Computed values

Compound  Symmetry  System  expt.  Method  Remark  Result
rhombohedral Al4C3  R-3m  (11-20) surface, 6.7 Å film  -  GGA-PBEsol  -  ionization potential (IP) 4.79 eV
MoTa4S10  Cm  free-standing 2D crystal, 2 layers  -  PBE+D3(BJ)  -  computed band gap Eg 0.00 eV
Ga3Zr  I4/mmm  (100) slab, 3.9 Å film  -  r²SCAN  doubtful  average DOS within approximately ±0.2 eV of the Fermi level 0.541 states/eV per atom
Cu5Pt  C2/m  (100) slab, 15.7 Å film  -  r²SCAN  -  average DOS within approximately ±0.2 eV of the Fermi level 0.329 states/eV per atom
ScYN2  -  (110) thin film, about 10 Å thick ({100} on the underlying cubic axes), with Al for the outermost Y  -  GGA-PBE  -  ionization potential (IP) 4.62 eV
Mg2GaAl3O8  P1  neutral Ga-on-Al antisite (site 2 of 3), 28-atom cell  -  HSE06@PBE  -  computed widest DOS gap near the Fermi level EF 5.089 eV; computed energy gap between occupied and unoccupied states 5.089 eV
wurtzite SiC  -  (10-10) slab, 21.4 Å film, hydrogen-capped  -  GGA-PBE  -  conduction band minimum below the vacuum level 2.46 eV
GaIn5Se6  Cm  free-standing 2D crystal, 2 layers  -  HSE06@PBE  doubtful  conduction band minimum below the vacuum level 4.38 eV
Ru3Cu  Pm-3m  (111) slab, 4.3 Å film  -  vdW-DF-cx  doubtful: it includes the strain energy of another functional's geometry  γ_surf 2.33 J/m²
Zn2Hg5CdS4Se4  Amm2  -  -  GGA-PBEsol  -  average volume per atom 25.4 Å³/atom
SrBa3Cl8  Pm-3m  -  -  HSE  -  computed band gap Eg 6.39 eV
Al2NiTa  I-4m2  (100) slab, 3.8 Å film  -  LDA  -  γ_surf 1.96 J/m²
NiRu2  P-3m1  (11-20) slab, 6.6 Å film  -  GGA-PBEsol  -  avg. NN distance rNN 2.475 angstrom; z_max − z_min of the slab's atomic positions 5.028 angstrom; closest atom–atom distance 2.382 angstrom
NbTaYLaO8  P2  -  -  SevenNet-l3i5 (machine-learned potential)  -  aggregate shear-wave velocity VS 2.954 km s⁻¹; Debye temperature from elastic constants 414.3 K
Hf4CN3  I4/mmm  -  -  MACE-MPA-0 (machine-learned potential)  -  formation energy -1.67 eV per atom
MoHfO5  Cm  (010) slab, 7.7 Å film  -  HSE06@PBE  -  conduction band minimum below the vacuum level 4.31 eV
δ-SnAu  P6_3/mmc  -  a = 4.322, c = 5.523 Å (hP4)  GGA-PBEsol  -  a 4.333 angstrom; c-axis length 5.541 angstrom
WNb2CN2  P3m1  neutral vacant C site (Va_C), 24-atom cell, from the pure elements  -  PET-OMAD-S (machine-learned potential)  -  formation energy E_f 2.35 eV
MgCd2Zn3O6  P31m  (10-10) surface, 5.1 Å film  -  MACE-MPA-0 (machine-learned potential)  -  γ_surf 0.78 J/m²
TiNiSi4  R-3m  neutral Si vacancy (7-fold site), 24-atom cell, from the pure elements  -  LAK  doubtful: it includes the strain energy of another functional's geometry  formation energy E_f 1.42 eV
ZrTi2SnTe8  P2/m  sheet, 1 layer  -  r²SCAN  doubtful: it includes the strain energy of another functional's geometry  formation energy -0.64 eV per atom
Sb2SeTe2  Pm  free-standing 2D crystal, 1 layer  -  PBE+D3(BJ)  -  energy of cleavage 0.43 J/m²
FeNaAs  P4/nmm  (100) slab, 7.7 Å film  FeNaAs (P4/nmm): work function 2.45 eV (on the (001) face, by laser photoemission, on a cleaved crystal)  GGA-PBEsol  doubtful  vacuum work function 3.23 eV
Pb2Ge2SeS2Te3  Cm  -  -  optB88-vdW  -  average DOS within approximately ±0.4 eV of the Fermi level 0.400 states/eV per atom